GaNbO4(100) surface [I-4m2], 5.7 Å film by r2SCAN meta-GGA -> surface energy 0.90 J/m2
diaboleite (Cl2CuH4O4Pb2), point defect V_O[0], 26-atom cell by PBE+U (remark: doubtful) -> net spin moment of the cell 0.000 μB, largest spin moment on one atom 0.702 μB
CGe4Si3(010) surface [Cm], 3.8 Å film by SCAN -> electron affinity 4.54 eV
ordered In0.5Ga0.5S [P63mc], two-dimensional structure, 2 layers by HSE06@PBE -> calculated smallest direct gap 2.321 eV
Ag2F5Na3 [Immm] by SevenNet-0 (machine-learned potential) -> volume 14.4 Å³/atom
Al2AsGaInN3 [Amm2] by r2SCAN+rVV10 (remark: doubtful: it includes the strain energy of another functional's geometry) -> energy of mixing from In3GaN3As and Al3GaN3As in the Amm2 structure -74.92 meV/atom
C [R-3m], two-dimensional structure, 3 layers by rVV10 -> work function 4.32 eV; vs experiment: C (P63/mmc): work function = 4.8 eV (film, 7 layers, Kelvin probe force microscopy in ultra-high vacuum)
monoclinic Ga2Se3, point defect V_Se[0] (site 3 of 3), 30-atom cell, Se-rich by PET-OMAD-S (machine-learned potential) -> defect formation energy 2.51 eV
lautite (CuAsS) [Pnma], (100) surface, 5.7 Å film by DFT (PBE) -> mean distance to the nearest neighbour 2.243 Å, distance between the film's outermost nuclei 3.944 Å, shortest distance between two atoms 2.227 Å
β-N4Si3 [P63/m], point defect V_Si[0], 28-atom cell by DFT (PBEsol) (remark: doubtful: the moment doesn't fit the electron count, so bands are partly filled on this k-mesh) -> net spin moment of the cell 3.788 μB, largest spin moment on one atom 0.648 μB
CuF8In2Li [C2/m] by rev-vdW-DF2 -> bulk modulus 50 GPa
ordered Ga0.8Al0.2P0.4As0.6(11-20) surface [R3m], 3.9 Å film by DFT (PBE) -> electron affinity 3.54 eV
ordered In0.75Ga0.25Se0.75S0.25 [Pm], two-dimensional structure, 1 layer by DFT-LDA (remark: doubtful) -> hole mass (harmonic mean over directions) 4.956 m_e
B1 InN by DFT-LDA (remark: doubtful: it includes the strain energy of another functional's geometry) -> energy of formation -0.03 eV/atom; vs experiment: InN (P63mc): formation enthalpy = -4.2 kcal/mol, or -0.0911 eV/atom (298 K)
ReNCl4 [I4], Tc substituting for Re, 1 in 4 by rev-vdW-DF2 -> lattice constant a 8.174 Å, lattice constant c 4.003 Å, change in volume per atom -0.543 %
ordered W0.5Mo0.5Ge0.5Si1.5(010) surface [Amm2], 9.2 Å film by r2SCAN meta-GGA -> surface energy 2.21 J/m2